DFT results

| compound | space group | system | method | remark | result | measured |
|---|---|---|---|---|---|---|
| Pb$_{2}$MgSnSe$_{4}$ | No. 10 | under uniaxial strain of +1.5% in the [010] direction | DFT (r2SCAN) | - | min. optical phonon freq. at Γ (imag. as negative) 27.84 cm⁻¹ | - |
| NbMnFeSn | No. 216 | - | DFT (PBEsol) | - | calculated band gap E$_{g}$ 0.00 eV | - |
| YBiO$_{2}$S | No. 156 | - | TASK | - | directionally averaged hole effective mass (harmonic mean) 0.690 m₀ | - |
| PtTe$_{3}$ | No. 123 | - | SCAN | - | cell volume per atom 25.2 Å³ per atom | - |
| VSi$_{3}$C$_{4}$ | No. 8 | - | hybrid DFT (HSE06) | - | magnetic moment 0.12 Bohr magnetons per atom | - |
| ordered GeS$_{0.5}$Se$_{0.5}$ | No. 141 | - | DFT (PBEsol) | without LO-TO splitting | top zone-centre optical mode 192 cm⁻¹ | - |
| Sc$_{3}$In$_{3}$SnGe$_{2}$Al$_{3}$ | No. 2 | - | DFT (r2SCAN) | - | cell volume per atom 20.0 Å³ per atom | - |
| Zr$_{2}$NbPd | No. 123 | - | DFT (PBEsol) | - | density of electronic states g(E) within roughly 0.2 eV on either side of the Fermi level 0.790 states/eV per atom; average v$_{F}$ 3.980 10⁵ m/s; G$_{Hill}$ 44.12 GPa; Young's modulus (Voigt–Reuss–Hill average) 119.9 GPa; stiffness matrix element C11 185.1 GPa; stiffness matrix element C12 141.3 GPa | - |
| YScIn$_{2}$N$_{4}$ | No. 123 | +3.6% biaxial strain in (001), no Poisson relaxation | revM11 | doubtful | calculated E$_{g}$ (direct) 5.387 eV | - |
| chromium tetraphosphide | No. 71 | - | vdW-DF-cx | doubtful: it includes the strain energy of another functional's geometry | ΔE$_{f}$ 0.10 eV per atom | - |
| BaPdBiO$_{6}$ | No. 149 | - | rev-vdW-DF2 | - | cell volume per atom 16.3 Å³ per atom | - |
| AgTaTe$_{3}$ | No. 63 | - | DFT (PBEsol) | - | density of electronic states g(E) within roughly 0.2 eV on either side of the Fermi level 0.214 states/eV per atom; G$_{Hill}$ 30.77 GPa; Young's modulus (Voigt–Reuss–Hill average) 80.24 GPa; ν$_{VRH}$ 0.304; isotropic aggregate V$_{P}$ 3.490 km s⁻¹; aggregate shear-wave velocity V$_{S}$ 1.852 km s⁻¹ | - |
| ordered Sn$_{0.5}$Ge$_{2.5}$C | No. 160 | - | DFT (r2SCAN) | - | a-axis length 3.732 angstrom; unit cell dimension c 37.29 angstrom; ρ 5.602 g/cm³; mean nearest-neighbour distance 2.131 angstrom; minimum distance from C to its nearest neighbors 1.533 angstrom; distance from C to its farthest first-shell neighbor 1.533 angstrom | - |
| 2H-SnS2 | P-3m1 | +0.75% shear strain between [0001] and [11-20] | HSE06+D3 | without LO-TO splitting | top zone-centre optical mode 354 cm⁻¹ | unstrained SnS2 (P-3m1): highest zone-centre phonon = 339 cm⁻¹ (single crystal, room-temperature far-infrared reflectivity) |
| Ga$_{2}$AlPSb$_{2}$ | No. 44 | - | WC | - | cell volume per atom 25.9 Å³ per atom | - |
| IrPtNiSi3 | R3m | on the lattice of CoPtNiSi3 | r2SCAN+rVV10 | - | density of electronic states g(E) within roughly 0.2 eV on either side of the Fermi level 0.409 states/eV per atom | - |